First-principles data

Calculations on hexagonal zinc sulphide with GW (G₀W₀@PBEsol) yield a computed bandgap energy of 3.40 eV. Experimentally, it has a band gap of 3.91 eV (2H, 2 K, gap at Gamma).
Calculations on GeSi$_{7}$ (#6) (under uniaxial strain of +1.2% in the [001] direction) with PET-MAD-S 1.6 (machine-learned potential) yield a strain energy of 1.331 meV per atom and a uniaxial stress σ (positive in tension) of 1.714 GPa.
Calculations on B$_{2}$NP (#160) with MS2 yield an average electron effective mass of 0.40 m_e.
With HSE06@PBE, we obtain for In$_{5}$BN$_{6}$ (#146) a computed smallest direct gap of 1.073 eV.
With DFT-r2SCAN, we obtain for TiNbN2 (P4/mmm) a lattice parameter a of 3.069 Å, a c-axis length of 4.324 Å, a calculated density of 6.883 g/cm³, an avg. NN distance r$_{NN}$ of 2.162 Å, a d$_{min}$(Ti–first shell) of 2.162 Å and a d$_{max}$ from Ti to its first coordination shell of 2.170 Å.
Calculations on TiHfN$_{2}$ (#156) (in the TiMoN$_{2}$ lattice) with DFT-r2SCAN yield an electronic DOS in a window of about ±0.2 eV centered on the Fermi energy of 0.835 states/eV per atom and an average v$_{F}$ of 2.862 10⁵ m/s.
With r²SCAN+D3(BJ), we obtain for Ge$_{3}$Sn (#156) an E$_{form}$ of 0.06 eV per atom.
With DFT-r2SCAN, we obtain for YSc$_{3}$Al$_{2}$N$_{6}$ (#5) ((001)-plane biaxial strain: -1%) a V/N of 10.8 Å^3/atom.
Calculations on a 2D sheet of Hf$_{2}$SnS$_{3}$Se$_{3}$ (+3% in-plane biaxial strain) with HSE06@PBE yield a computed bandgap energy of 1.41 eV.
Calculations on a sheet of Fe2PbGeI2 (on the lattice of Al2PbGeI2) with DFT-PBEsol yield a magnetization M of 0.86 μ_B/atom.
Calculations on Zn$_{4}$SiGe$_{3}$N$_{8}$ (#1) (under uniaxial strain of -1.2% in the [010] direction) with DFT-PBE yield a computed bandgap energy of 1.84 eV.
With DFT (LDA), we obtain for PbSiSe$_{3}$ (#160) ((0001)-plane biaxial strain: +1.6%) an electronic DOS in a window of about ±0.2 eV centered on the Fermi energy of 0.283 states/eV per atom.
Calculations on SnGe2SeTe2 (Imm2) with MACE-MPA-0 (machine-learned potential) yield a lowest q = 0 optical phonon frequency ν$_{opt}$ (minus sign if imaginary) of -88.60 1/cm.
With HSE06@PBE, we obtain for Sn$_{5}$S$_{3}$Se$_{7}$ (#8) ([010], [100] shear strain component = +6.75%) a computed bandgap energy of 0.94 eV.
Calculations on LaNi$_{2}$Zn (#194) with DFT-PBEsol yield a V/N of 15.7 Å^3/atom.
With mBJ, we obtain for In4Te5S (Cm) an average electron effective mass of 0.19 m_e.
With DFT-r2SCAN, we obtain for Ba$_{2}$FeTaO$_{6}$ (barium iron tantalate) (#123) (under uniaxial strain of -1.5% in the [110] direction) (remark: not the ground state) an electronic DOS in a window of about ±0.2 eV centered on the Fermi energy of 0.156 states/eV per atom, a spin polarisation near the Fermi level of -71.25 %, a highest spin moment of any atom of 3.983 Bohr magnetons, a strain energy of 2.675 meV per atom and a uniaxial stress σ (positive in tension) of -4.081 GPa.
With DFT-r2SCAN, we obtain for Th$_{2}$Si (#140) a lowest q = 0 optical phonon frequency ν$_{opt}$ (minus sign if imaginary) of -62.66 1/cm.
With GFN1-xTB (tight binding), we obtain for Si$_{5}$GeN$_{8}$ (#6) (under uniaxial strain of +2.4% in the [010] direction) a reciprocal of the direction-averaged inverse hole effective mass of 1.827 m_e, a strain energy of 6.206 meV per atom and a uniaxial stress σ (positive in tension) of 7.158 GPa.
With DFT-PBEsol, we obtain for Zn$_{3}$HgSe$_{4}$ (#6) a V/N of 23.8 Å^3/atom.
With LDA+U, we obtain for ZnO (F-43m) a V/N of 10.7 Å^3/atom. In experiments on ZnO (P63mc), the volume is 11.80 Å³/atom (diffraction).
With DFT-PBE, we obtain for TiCoNiAg (#99) a Drude ħω_p (c-axis component) of 2.655 eV, a ρ$_{0λ}$ averaged over transport directions of 29.35 10⁻¹⁶ Ω m², a ρ$_{0λ}$ within the basal plane of 27.43 10⁻¹⁶ Ω m² and a ρ$_{0λ}$ along c of 34.13 10⁻¹⁶ Ω m².
Calculations on Al3PAs2 (P3m1) (+0.5% biaxial strain in the (0001) plane) with DFT-PBEsol yield a (0001) out-of-plane strain of -0.271 %.
With DFT-PBEsol, we obtain for orthorhombic cadmium titanate (#62) a computed bandgap energy of 2.19 eV. Experimentally, it has a band gap of 2.8 eV (powder, diffuse reflectance).
Calculations on BiMnS$_{3}$ (#12) ((010)-plane biaxial strain: +0.75%) with DFT (LDA) yield a magnetization M of 0.00 μ_B/atom.
With DFT-PBEsol, we obtain for Ba$_{3}$ZrTi$_{2}$O$_{9}$ (#99) (under uniaxial strain of +1% in the [001] direction) a V/N of 13.4 Å^3/atom.
Calculations on B4PSb3 (Cm) with DFT-PBEsol yield a V/N of 16.2 Å^3/atom.
Calculations on GaAlBN3 (P3m1) with GW (G₀W₀@PBE) yield a computed smallest direct gap of 4.550 eV.
Calculations on TaNbO4 (P21/c) (-1.5% biaxial strain in the (010) plane) with MACE-MPA-0 (machine-learned potential) yield a strain energy of 3.805 meV per atom and a mean in-plane normal stress in the tension-positive convention of -3.389 GPa.
With DFT-r2SCAN, we obtain for Pb$_{2}$ZrTiO$_{6}$ (PZT 50/50) (#25) an E$_{form}$ of -2.66 eV per atom.
Calculations on TiGa$_{3}$N$_{4}$ (#221) with DFT-PBE yield a lattice parameter a of 4.302 Å, a calculated density of 6.531 g/cm³ and an avg. NN distance r$_{NN}$ of 2.151 Å.
Calculations on GeSi$_{5}$ (#51) with DFT-PBE yield a V/N of 20.9 Å^3/atom.